Computed values

LiTiSi2O6 (C2/c) | r2SCAN meta-GGA (remark: the magnetic order is undecided) | largest atom-resolved magnetic moment 0.68 μB | saturation magnetisation μ_0M_s 0.11 T
TiP-type HfP (P63/mmc) | r2SCAN meta-GGA | shear modulus of elasticity 90 GPa | Young's modulus (Y) 226 GPa
GaBa4Ge3 (Pmm2, orthorhombic) | r2SCAN meta-GGA | average formation energy E_f for a vacancy set 1.14 eV
double perovskite BiNdSr2O6 | r2SCAN meta-GGA | V/N 15.6 Å3/atom; vs observed: volume = 15.40 Å³/atom (diffraction)